Compound; Symmetry; Case; Method; Remark; Result; observed
orthorhombic SnSi₂CGe₂; Imm2; (100) surface plane, film 5.8 angstroms in thickness; DFT-PBEsol; -; work function 4.74 eV; -
thortveitite-type Mg₂As₂O₇; C2/m; -; DFT-r2SCAN; -; "lattice constant a 6.530 Å; lattice constant b 8.537 Å; lattice constant c 4.783 Å; density 3.971 g/cm³; mean distance to the nearest neighbour 1.752 Å; β of the conventional cell 103.2 °"; a = 6.567, b = 8.524, c = 4.739 Å (X-ray diffraction, on the paper's own axes), density 4.004 g/cm³ (thortveitite type, X-ray density)
half-Heusler YPtBi; -; (110) surface plane, film 9.5 angstroms in thickness; DFT-PBE; doubtful: the k-points may have missed a band edge, or a crossing of bands; electron affinity 3.64 eV; -
hexagonal TiN; P6̄m2; (112̄0) surface plane, film 7.2 angstroms in thickness; DFT-PBEsol; -; work function 3.91 eV; TiN (Fm-3m): work function 3.74 eV
monoclinic GeSn₂S₃Se₃; Cm; 2D sheet, 2 layers thick; rev-vdW-DF2; doubtful; ionization potential 5.93 eV; -
hexagonal close-packed Ru; -; (112̄0) surface plane, film 4.1 angstroms in thickness; EAM (force field); -; surface energy 3.14 J/m²; -
triclinic K₂AgAuO₄; P1̄; -; DFT-PBEsol; doubtful: the gap is so narrow that the bands may be inverted; mean electron effective mass 0.72 electron masses; -
hexagonal TiCu; P6̄m2; (112̄0) surface plane, film 6.8 angstroms in thickness; BLYP; -; work function 2.86 eV; -
monoclinic AgIn; C2/m; -; DFT-PBE; -; volume 21.7 Å³ per atom; -
tetragonal BaLi₂GeSe₄; I4̄2m; -; DFT-PBEsol; -; "density 4.498 g/cm³; mean distance to the nearest neighbour 2.541 Å; lattice constant a 6.957 Å; lattice constant c 8.234 Å; mean distance from Li to its 5 nearest neighbours 2.896 Å"; density 4.431 g/cm³ (tetragonal, calculated from X-ray cell), a = 6.979, c = 8.303 Å (tetragonal)
orthorhombic Nb₃CN₂; Amm2; (010) surface plane, film 18.3 angstroms in thickness; DFT-r2SCAN; -; surface energy 3.23 J/m²; -
MgAg2Al; Fm-3m; (110) surface, 4.6 Å film; PBE+D3; doubtful: it includes the strain energy of another functional's geometry; surface energy 1.13 J/m²; -
La4AlGa3O12; R-3; -; PBE+D3(BJ); -; computed band gap 4.24 eV; -
trigonal In₂Ga₃AlSb₆; P3m1; cadmium atom occupying an indium lattice site (Cd_{In}) (site 2 of 2), 1-in-6 replacement; DFT-r2SCAN; doubtful: two programs disagree under PBEsol; lattice constant c 22.07 Å; -
trigonal SnPtSSe₃; P3m1; -; PBE+rVV10L; -; density of states within about 0.4 eV of the Fermi level 0.196 states/eV per atom; -
orthorhombic ordered W₀.₂₅Mo₀.₇₅; Cmmm; tantalum atom occupying a molybdenum lattice site (Ta_{Mo}) (next to 8 Mo), with 16.7% tantalum; DFT-PBE; -; density of states within about 0.4 eV of the Fermi level 0.524 states/eV per atom; -
Bi₂Te₂Se; -; 2D sheet; DFT-PBE; -; ionization potential 5.47 eV; -
graphite (C); P6₃/mmc; neutral interstitial oxygen atom (Oᵢ), 36 atoms per supercell; vdW-DF-cx; -; computed gap between filled and empty levels 0.000 eV; -
monoclinic ordered Mg₀.₃₇₅Zn₀.₆₂₅Te; Cm; -; r²SCAN+D3(BJ)-ATM; -; formation energy -0.71 eV per atom; -
tetragonal ZrO₂; P4₂/nmc; -; HSE06@PBE; -; "computed widest gap near the Fermi level 6.109 eV; computed gap between filled and empty levels 6.109 eV"; band gap 5.8 eV (tetragonal)
MnFeNi; P3m1; neutral Mn-on-Fe antisite, 27-atom cell, from the pure elements; MACE-MPA-0 (machine-learned potential); -; formation energy -0.19 eV; -
trigonal NbWMo₂S₈; P3m1; neutral sulfur vacancy defect (Vac_{S}) (site 6 of 8), vs. pure elements, 36 atoms/cell; PET-OMat-S (machine-learned potential); doubtful: it includes the strain energy of another functional's geometry; formation energy 2.74 eV; -
trigonal ordered Sn₀.₂Si₀.₈C; P3m1; neutral carbon vacancy defect (Vac_{C}) (site 4 of 5), vs. pure elements, 30 atoms/cell; MACE-MPA-0+D3(BJ) (machine-learned potential); -; formation energy 3.28 eV; -
orthorhombic TiRuSi; Pnma; (001) surface plane, film 14.5 angstroms in thickness; DFT-PBE; -; work function 3.60 eV; -